DFT results

RbAuI2 (I4/mcm) | r²SCAN+rVV10 | volumetric mass density: 5.54 g cm⁻³ | ΔE vs. competing phases: 42 meV per atom | E_coh: 2.75 eV/atom
CsH (Pm-3m) | G₀W₀@HSE06 | lowest direct HSE06+G0W0 bandgap: 5.14 eV | difference between the lowest direct and fundamental band gaps (E_dir − Eg) from G₀W₀ on top of HSE06: 0.00 eV; vs expt.: CsH (Fm-3m): band gap 4.4 eV (at zero pressure)
Cs2LiYP2 (P-4m2) | r2SCAN meta-GGA | net magnetic moment μ: 0.00 μ_B/atom
NiCoFe2Se8 (P2) | PBEsol+DMFT at 600 K with a fixed double counting, paramagnetic | DMFT-calculated electronic gap of the paramagnet: 0.0 eV | mass renormalisation factor within DMFT: 1.9 | DMFT Sommerfeld coefficient Cel/T per formula unit: 39.4 mJ/(mol K²) | largest equal-time local moment ⟨m_z²⟩^(1/2) from dynamical mean-field theory (DMFT): 1.58 μB | largest long-time local moment (z component, paramagnetic DMFT): 0.6 μB
NaPb3 (Pm-3m) | DFT (PBE) | heat of formation: -0.11 eV/atom
CsRb2Br3 (P-3m1) | r2SCAN meta-GGA | net magnetic moment μ: 0.00 μ_B/atom
silver tetrafluoroaurate (I4/mcm) | HSE06 hybrid DFT | net magnetic moment μ: 0.00 μ_B/atom
TiMn4Co10Ge5 (I4/m) | r2SCAN meta-GGA | heat of formation: -0.32 eV/atom
Mg4ZnPbBi2 (R3m) | r2SCAN meta-GGA | net magnetic moment μ: 0.00 μ_B/atom
BiB3O6 (R3) | DD-r²SCANH with spin-orbit coupling | calculated band-gap energy: 5.07 eV; vs expt.: BiB3O6 (C2): band gap 4.55 eV (single crystal)
Ba3Bi2TeO9 (P-3m1) | HSE06 hybrid DFT | volume per atom: 16.6 Å^3/atom; vs expt.: Ba3Bi2TeO9 (P-3c1): volume 16.41 Å³/atom (diffraction)
Cs3Au3As2 (R-3m) | HSE06 hybrid DFT | calculated band-gap energy: 1.85 eV
Fe2RuRh (Fm-3m) | r2SCAN meta-GGA | maximum atomic magnetic moment μ_max: 3.40 μB | saturation magnetisation μ_0M_s: 1.96 T | spin polarization ratio at the Fermi energy (absolute value): 59 % | E(lowest non-FM order) − E(FM): 20 meV per magnetic atom
Pd3Sn7Sb2 (P3m1), no spin | r2SCAN meta-GGA | heat of formation: -0.22 eV/atom
CuGeSiO5 (Imm2) | r²SCAN+rVV10 | calculated band-gap energy: 1.94 eV
KZnIr2O6 (P-31m) | r2SCAN meta-GGA | net magnetic moment μ: 0.30 μ_B/atom
NaNb3O6 (P6322) | r2SCAN meta-GGA | volumetric mass density: 4.87 g cm⁻³ | ΔE vs. competing phases: 150 meV per atom | E_coh: 6.30 eV/atom
Cs2TlF5 (Cmcm) | r2SCAN meta-GGA | heat of formation: -2.54 eV/atom
Si (P6222) | HSE06 hybrid DFT | calculated band-gap energy: 0.23 eV; vs expt.: Si (diamond, Fd-3m): band gap 1.11 eV (298 K)
TlTiF4 (C2/c) | r²SCAN+rVV10 (remark: the magnetic order is undecided) | maximum atomic magnetic moment μ_max: 0.70 μB | saturation magnetisation μ_0M_s: 0.13 T | E(lowest non-FM order) − E(FM): 0.0 meV per magnetic atom
Eu3PI3 (Cc) | r²SCAN+rVV10 | heat of formation: -1.64 eV/atom
KCo2As2 (I4/mmm) | r²SCAN+rVV10 | volumetric mass density: 5.44 g cm⁻³ | ΔE vs. competing phases: -41 meV per atom | E_coh: 3.78 eV/atom | N(EF): 0.35 per eV per atom
U2GeAsTe2 (P42/mmc) | r2SCAN meta-GGA (remark: the magnetic order is undecided) | net magnetic moment μ: 0.81 μ_B/atom
RbLuMgSe3 (Cmcm) | r²SCAN+rVV10 | heat of formation: -1.77 eV/atom